formula & space group & case & theory & remark & result & lab value \\
\hline
AlInPAs & Pmm2 & at 3 GPa & PBEsol & without LO-TO splitting & highest Γ-point phonon frequency 426 cm⁻¹ & - \\
monoclinic Pt$_3$Si & - & under biaxial strain of -1.5% in the (001) plane & r²SCAN & - & cell parameter a 7.563 Å; b lattice parameter 7.742 Å; length of lattice vector c 5.407 Å; theoretical density 17.27 g cm⁻³; average nearest-neighbor distance 2.379 Å; shortest center-to-vertex distance in the Pt coordination polyhedron 2.338 Å & Pt3Si (C2/m): a = 7.724, b = 7.767, c = 5.39 Å (on the paper's own axes); unstrained Pt3Si (α, low-temperature, GePt3 type, C2/m): density = 17.56 g/cm³ \\
Sc$_6$SnTe$_{10}$ & R-3m & under biaxial strain of +1.5% in the (0001) plane & LDA & - & calculated band gap E$_g$ 0.20 eV & - \\
Ni$_3$CoFe & R3m & at 16 GPa & r²SCAN & - & calculated band gap E$_g$ 0.00 eV & - \\